{"formula": "Mg2HgZn5Te8", "sg": "P3m1", "xc": "GGA-PBEsol", "calculated minimum direct energy gap [eV]": 0.637}
{"formula": "Mg3SSeTe", "sg": "Imm2, no. 44", "xc": "HSE", "calculated minimum direct energy gap [eV]": 2.945}
{"formula": "hexagonal perovskite Ba5Nb4O15", "xc": "N12-SX", "calculated minimum direct energy gap [eV]": 4.315, "measured": "smallest direct gap = 3.9 eV (powder, diffuse reflectance)"}
{"formula": "In2Ga2AsSb3", "sg": "Pmm2, no. 25", "case": "-1% isotropic strain within the (100) plane", "xc": "r2SCANh", "calculated minimum direct energy gap [eV]": 0.421}
{"formula": "InAl2B2N5", "sg": "Imm2, no. 44", "case": "uniaxial strain ε = +1.5% along [001]", "xc": "SOGGA11", "calculated minimum direct energy gap [eV]": 2.292}
{"formula": "Cd2Zn2S3Te", "sg": "R3m, no. 160", "xc": "B3PW91", "calculated minimum direct energy gap [eV]": 0.858}
{"formula": "InAlBAs3", "sg": "Cm, no. 8", "xc": "GGA-PBEsol", "calculated minimum direct energy gap [eV]": 0.449}
{"formula": "B4AsSb3", "sg": "R3m, no. 160", "xc": "HSEsol+SOC", "calculated minimum direct energy gap [eV]": 1.487}